1. monoclinic Fe3Ni2 (101) surface (#12): PBEsol surface energy σ 2.69 J/m2
2. Co2Pd2GaAs (Amm2): r2SCAN largest local moment 1.69 μB, volume magnetization μ0M 0.00 T, abs(P(EF)) 0.00 %, ferromagnetic stabilization energy relative to the lowest competing magnetic order -38 meV per magnetic atom
3. cubic Ti3VFe2C (#227): r2SCAN largest local moment 2.18 μB, volume magnetization μ0M 0.14 T, abs(P(EF)) 23 %
4. orthorhombic NbO(PO4) (#62): r2SCAN incompressibility 60 GPa
5. ReN2 (P4/mbm): r2SCAN ρ_calc 14.17 g/cm^3, energy relative to competing phases 616 meV/atom, cohesive energy per atom 5.14 eV per atom, DOS(EF) 0.21 per eV per atom
6. triclinic Na2FeAlMo2O10 (#2): r²SCAN+U rigidity modulus 62 GPa, Young's modulus (Y) 157 GPa
7. trigonal Ta3C2O2 (#164): r²SCAN+rVV10 formation energy per atom -1.46 eV per atom
8. orthorhombic LiBa4GaSb4 (#23): r²SCAN+rVV10 ρ_calc 5.13 g/cm^3, energy relative to competing phases -1 meV/atom, cohesive energy per atom 3.59 eV per atom
9. monoclinic RbSr2AsI2 (#12): r2SCAN net magnetization 0.00 μB per atom
10. orthorhombic Co2Al (#62): r2SCAN incompressibility 154 GPa
11. monoclinic BiRuTaO7 (#4): r²SCAN+rVV10 largest local moment 1.34 μB, volume magnetization μ0M 0.00 T, abs(P(EF)) 0.00 %, ferromagnetic stabilization energy relative to the lowest competing magnetic order -99 meV per magnetic atom
12. scheelite-type LuVO4 (I41/a), (114) surface: r2SCAN surface energy σ 1.02 J/m2
13. tetragonal Cu3Co6Se8 (#115): r2SCAN formation energy per atom -0.21 eV per atom
14. tetragonal Y2Cu3As4 (#129): r²SCAN+rVV10 volume per atom 17.7 A^3/atom
15. orthorhombic MgFeVO4 (#74), start: HSE06: DFT (HSE06) HSE06 starting-point band gap for G0W0 1.31 eV
16. HfTa2W4 (I4/mmm): r2SCAN volume per atom 17.1 A^3/atom
17. orthorhombic SrGaSn5 (#36): r2SCAN calculated bandgap energy 0.00 eV
18. monoclinic LiSiBO4 (110) surface (#7): r2SCAN surface energy σ 0.87 J/m2
19. Lu2Sc7N9 (R-3): HSE06 volume per atom 11.8 A^3/atom
20. tetragonal TiFe4ZnSi2 (113) surface (#123): r2SCAN work function 4.40 eV
21. alpha-GeS: r2SCAN volume per atom 22.1 A^3/atom; vs expt.: volume = 20.54 Å³/atom (diffraction)
22. orthorhombic MnFeO2(OH) (#58): r²SCAN+U+rVV10 formation energy per atom -1.63 eV per atom
23. Cu2SiO3 (P1): r2SCAN calculated bandgap energy 0.73 eV
24. cubic MgV2S4 (#227): r²SCAN+rVV10 (remark: the magnetic order is undecided) net magnetization 0.57 μB per atom